Simulation summary

With revPBE, we obtain for Cd$_\text{Na}$ in NaOH (space group Pbcm, no. 57) (substitution level 1/8) (remark: doubtful: it includes the strain energy of another functional's geometry) a substitution energy of 2.72 eV.
Calculations on the (110) surface of B2 CoTi (space group Pm-3m) (8.4 Å film) with SevenNet-0 (machine-learned potential) yield a surface energy of 1.40 J/m2.
With PBE0@PBE, we obtain for the beta-LiAsSe$_2$ (010) surface (film 8.1 angstroms in thickness) a calculated band gap of 1.97 eV. As measured, bulk LiAsSe2 (Cc) has an optical gap of 1.06 eV (at an unstated temperature).
With PET-OMat-S (machine-learned potential), we obtain for AuAl (space group P21/m) a formation energy of -0.42 eV/atom. Measurements on AuAl (phase not stated) find a formation enthalpy of -18.5 kcal/mol (298 K).